Calculated properties

Q: What does PBEsol give for Ga2Pt2Ba [I4/mmm] (remark: without LO-TO splitting)?
A: The maximum zone-center phonon frequency (no LO-TO splitting) is 184 cm^-1.

Q: What does HSE06 give for BaLi4Sb2 [R-3m]?
A: The formation energy per atom is -0.91 eV/atom.

Q: What does LDA give for PdMoHf2 [P4/mmm]?
A: The mean atomic volume is 17.1 Å³ per atom.

Task: estimate the r2SCAN result for Ge2N2O [Imm2] (+0.8% biaxial strain in the (001) plane).
Answer: unit-cell edge length a 3.095 Å, b lattice parameter 9.305 Å, length of lattice vector c 4.844 Å, mass per unit volume 4.507 g/cm^3, mean nearest-neighbour (NN) spacing 1.792 Å and d_min(Ge–first shell) 1.764 Å

Task: estimate the r2SCAN result for LaPdSb [F-43m].
Answer: hole conductivity effective mass (directional harmonic mean) 0.174 mₑ, G_VRH 34.85 GPa, Hill Young's modulus EH 91.65 GPa, elastic constant C11 144.6 GPa and elastic constant C12 51.68 GPa

Task: estimate the SOGGA result for SrBe2As2 [P-3m1].
Answer: Debye characteristic temperature from elastic data 358.2 K

Q: What does r2SCAN give for ordered Sr0.25Ca0.75S [P4/mmm] (+1.5% uniaxial strain along [110])?
A: The strain-induced change in total energy is 1.997 meV/atom and the applied uniaxial stress (σ > 0 for tension) is 1.698 GPa.

Task: estimate the PBEsol result for GaAl2La3Ca3Si3 [C2].
Answer: formation energy per atom -0.56 eV/atom

Task: estimate the r2SCAN result for Cd2YSbO6 [R3] (+2.25% shear strain between [0001] and [11-20]).
Answer: strain-induced change in total energy 1.566 meV/atom and shear stress component 1.697 GPa

Q: What does MACE-MPA-0 (machine-learned potential) give for LuAsTe [P4/nmm] (remark: without LO-TO splitting)?
A: The maximum zone-center phonon frequency (no LO-TO splitting) is 143 cm^-1.

Task: estimate the PBEsol result for BiLaO2Br2 [P4mm].
Answer: hole conductivity effective mass (directional harmonic mean) 1.485 mₑ, G_VRH 26.47 GPa, Hill Young's modulus EH 66.55 GPa, elastic constant C11 126.0 GPa and elastic constant C12 54.20 GPa

Task: estimate the r²SCANh+SOC result for barium triselenide [Pc] (remark: doubtful: it relaxed to a cell whose proportions differ from the given one's by over 8%).
Answer: calculated electronic band gap 1.48 eV
As measured, BaSe3 (P-421m) has a band gap of 1.6 eV (powder, optical absorption edge).

Q: What does PBEsol give for ZnSc2Zr3 [P4/mmm]?
A: The N(E) within ~0.2 eV of EF is 1.131 states/eV per atom, the G_VRH is 35.39 GPa, the Hill Young's modulus EH is 93.05 GPa, the elastic constant C11 is 126.3 GPa, the elastic constant C12 is 50.74 GPa and the elastic constant C13 is 72.21 GPa.

Task: estimate the HISS result for ordered In0.5Ga0.5Y2N3 [Cm].
Answer: calculated smallest direct gap 2.658 eV

Task: estimate the LDA result for CdCu2SiSeTe3 [Cm] (-3% uniaxial strain along [100]).
Answer: calculated electronic band gap 0.24 eV

Q: What does rSCAN give for HfAuGa [F-43m]?
A: The electron effective mass m* is 0.41 mₑ.

Q: What does r2SCAN give for HgAg2GeTe4 [I-42m] (+1% biaxial strain in the (100) plane)?
A: The mean atomic volume is 32.5 Å³ per atom.

Task: estimate the r2SCAN result for SnSi2 [I41/amd] (-2.25% biaxial strain in the (001) plane).
Answer: strain-induced change in total energy 10.71 meV/atom and mean biaxial stress (tension positive) -3.202 GPa

Task: estimate the HSE06 result for antimony(III) oxide fluoride [R-3m].
Answer: calculated smallest direct gap 4.696 eV

Task: estimate the PBEsol+DMFT result for AgMo4 [P-1].
Answer: calculated electronic band gap 0.00 eV

Q: What does MS2 give for AlB2-type manganese diboride [P6/mmm] (-0.75% uniaxial strain along [1-100])?
A: The N(E) within ~0.4 eV of EF is 0.183 states/eV per atom and the max. atomic spin moment ms is 2.770 μ_B.
As measured, unstrained MnB2 (P6/mmm) has an ordered moment of 2.6 μB (powder, for Mn, neutron diffraction).

Q: What does WC give for Ca2Pt5AuAl4 [Cmmm] (-0.75% uniaxial strain along [001])?
A: The strain-induced change in total energy is 0.681 meV/atom and the applied uniaxial stress (σ > 0 for tension) is -1.740 GPa.

Task: estimate the MACE-MPA-0 (machine-learned potential) result for AuIn2 [Fm-3m] (remark: without LO-TO splitting).
Answer: maximum zone-center phonon frequency (no LO-TO splitting) 108 cm^-1

Q: What does DD-PBE0 give for MgSnSe2 [P63mc]?
A: The calculated smallest direct gap is 2.133 eV.

Q: What does PBEsol give for TiWCu [P4/nmm] (+2.4% biaxial strain in the (110) plane)?
A: The total EPC strength λ is 0.266 and the 300 K electron mean free path is 9.271 nm.

Task: estimate the r2SCAN result for ordered Cs0.5Rb0.5AuF4 [Imm2] (remark: doubtful: two programs disagree under PBEsol).
Answer: mean nearest-neighbour (NN) spacing 2.090 Å and unit-cell edge length a 5.321 Å

Q: What does LDA give for lithium hexafluorobismuthate [P312] (remark: without LO-TO splitting)?
A: The maximum zone-center phonon frequency (no LO-TO splitting) is 528 cm^-1.

Q: What does HSE06 give for Co3VTa2 [R-3m]?
A: The Debye characteristic temperature from elastic data is 449.7 K.

Task: estimate the r2SCAN result for PbPdF6 [R-3m].
Answer: formation energy per atom -1.90 eV/atom

Task: estimate the r²SCAN+rVV10 result for NbTiS3Se [Cm].
Answer: mean atomic volume 20.0 Å³ per atom

Task: estimate the HSE06 result for AlNaCs2Cl6 [Fm-3m].
Answer: calculated electronic band gap 5.50 eV

Task: estimate the LC-ωPBE result for SnGe3Se3Te [Pm].
Answer: calculated electronic band gap 4.35 eV